Calculated properties

Formula, Symmetry, Case, Theory, Average volume per atom [Å³ per atom], measured
ZrIrAs, "P4/nmm, tetragonal", -, PET-OMat-S (machine-learned potential), 20.5, -
α-quartz germanium oxide, -, uniaxial [0001] strain of -2%, PET-MAD-S 1.6 (machine-learned potential), 13.6, "unstrained GeO2 (P3121): volume = 13.54 Å³/atom (298 K, diffraction)"
ZrICl, "P1, triclinic", Cm site ordering, PET-MAD-S 1.6+D3(BJ) (machine-learned potential), 28.5, -
MgCo4In3, "P4/mmm, tetragonal", -, PBEsol, 14.2, -
CrNiSi, "Pnma, orthorhombic", 90° spiral magnetic order, PBEsol, 11.4, -
W2Mo2CrC5, "Pm, monoclinic", "Amm2-ordered, unlike-pair fraction 0%", r²SCAN, 10.0, -
In3P2Sb, "I4/mmm, tetragonal", at 3 GPa, MACE-MPA-0 (machine-learned potential), 22.7, -
Ti2Sn, P63/mmc, -, HSE03, 18.0, volume = 17.81 Å³/atom (diffraction)